PBE gives HfCd2 (P63/mmc) (+1% biaxial strain in the (0001) plane) an atomic volume of 21.4 Å3/atom.

optB88-vdW gives ZnGe2SnO5 (P3m1) a ΔE$_f$ of -1.30 eV/atom.

In experiments on Se (amorphous) at ambient pressure, the Young's modulus is 10 GPa and the Poisson's ratio is 0.33. In experiments on Se (gray, P3121) at ambient pressure, the shear modulus is 6.46 GPa. SevenNet-0 (machine-learned potential) predicts that simple cubic Se (4.5 GPa) has an arithmetic mean of the Voigt and Reuss shear moduli of 7.39 GPa, a VRH Young's modulus of 21.66 GPa, an enthalpy relative to the C2/m phase of 15.18 meV per atom and a Poisson's ratio (Hill) of 0.465.

SevenNet-l3i5 (machine-learned potential) predicts that La4N2Se3 (Pnnm) (remark: without LO-TO splitting) has an ω$_{max}$(Γ) of 484 1/cm.

PET-OMAD-S (machine-learned potential) gives Si$_3$Ge$_2$Sn (Imm2) (biaxially strained by -1.2% in the (001) plane) an atomic volume of 22.7 Å3/atom.

PBEsol gives CaSrO$_4$ (I422) (under uniaxial strain of +3% in the [001] direction, other dimensions fixed) a mean nearest-neighbor separation of 1.845 Å, a shortest bond length from O to its first coordination sphere of 1.491 Å and a longest O–neighbour distance in the first coordination sphere of 1.491 Å.

PBE+U predicts that AgAuCoO$_2$ (C2/c) has an atomic volume of 17.2 Å3/atom.

PBE gives Li$_3$Ti$_2$Zn$_3$ (P4mm) a near-Fermi-level density of states (DOS, window half-width ≈ 0.2 eV) of 0.845 states/eV per atom.

CHGNet 0.3.0 (machine-learned potential) predicts that La$_4$B$_2$N$_5$ (C2/m) (uniaxially strained by +0.8% along [100]) has an energy relative to the unstrained structure of 0.194 meV per atom and a σ (uniaxial, tension positive) of 0.439 GPa.

PBEsol predicts that SiC$_2$ (P$\bar{3}$m1) (biaxially strained by -0.5% in the (0001) plane) has a lowest optical-branch frequency at the BZ center (negative for an imaginary mode) of 197.9 1/cm.

Measurements on K2NiO2 (I4/mmm) find a volume of 20.06 Å³/atom (diffraction). r2SCAN predicts that K$_2$NiO$_2$ (I4/mmm) has an atomic volume of 19.7 Å3/atom.

TPSS predicts that Pd$_2$SeS$_3$ (Pc) (biaxially strained by +0.8% in the (001) plane) has a near-Fermi-level density of states (DOS, window half-width ≈ 0.4 eV) of 0.163 states/eV per atom.